crystal	space group	case	functional	remark	result	observed
PtSe	P42/m	-	DFT-HSE06	-	volume 19.6 Å^3/atom	-
VP4	C2/m	(001) surface, 19.5 Å film	MACE-MPA-0 (machine-learned potential)	-	specific surface energy 1.37 J/m^2	-
germanium(IV) oxide (001)	C2/m	10.6-Å-thick slab	AM05	-	calculated E_g^dir 2.599 eV	bulk GeO2 (rutile, P42/mnm): band gap 4.68 eV (10 K, optical absorption)
Sc5Co	C2/m	(100) surface, 10.1 Å film	vdW-DF2	doubtful: it includes the strain energy of another functional's geometry	specific surface energy 1.00 J/m^2	-
CoRhTi4	P4/mmm	-	DFT-r2SCAN	-	net spin moment 0.08 μB per atom	-
CaRuP	P4/nmm	(101) surface, 10.4 Å film	DFT (LDA)	doubtful: it includes the strain energy of another functional's geometry	specific surface energy 1.29 J/m^2	-
AlAu2Zr3	Fd-3m	Li on the Au site (Li_Au), 1/8 substitution	DFT-r2SCAN	doubtful: the moment doesn't fit the electron count, so bands are partly filled on this k-mesh	total magnetic moment per cell 0.957 Bohr magnetons; maximum spin magnetic moment on a single atom 0.193 Bohr magnetons	-
NiHfSi2	P4/nmm	-	DFT-HSE06	-	N(E) within ~0.4 eV of E_F 0.437 states/eV per atom	-
fluorite-type platinum dialuminide	-	Ir on the Pt site (Ir_Pt), 1/8 substitution	DFT-HSE06	-	N(E) within ~0.4 eV of E_F 0.345 states/eV per atom	-
Cu2B2S2TeSe	C2	-	r2SCAN+D3(BJ)	doubtful: it includes the strain energy of another functional's geometry	ΔE_f -0.22 eV atom⁻¹	-
CdPb2Se2Te (010)	Immm	12.1-Å-thick slab	MS-B86bl	doubtful: it includes the strain energy of another functional's geometry	specific surface energy 0.07 J/m^2	-
manganese mononitride	I4/mmm	Ga on the Mn site (Ga_Mn), 1/16 substitution	DFT-PBEsol	-	unit-cell edge length a 2.908 angstrom; c 4.065 angstrom; average nearest-neighbor distance at the 6-coordinate dopant site 2.060 angstrom; change in average atomic volume 0.973 %	-
In6P5Sb	P3m1	neutral P vacancy defect (Vac_P) (site 5 of 5), 36-atom supercell	DFT-r2SCAN	-	calculated HOMO-LUMO energy gap ΔE_HL 0.000 eV	-
Al6WNb	C2/m	neutral C interstitial defect (C_i), 24-atom supercell	DFT-r2SCAN	-	largest atomic shift in the host crystal 0.149 angstrom	-
SnIrCa (100)	P4/nmm	8.8-Å-thick slab	WC	doubtful: it includes the strain energy of another functional's geometry	specific surface energy 0.96 J/m^2	-
double perovskite La2MgGeO6	-	Si on the Ge site (Si_Ge), 1/4 substitution	BLYP	doubtful: it includes the strain energy of another functional's geometry	substitutional energy -3.46 eV	-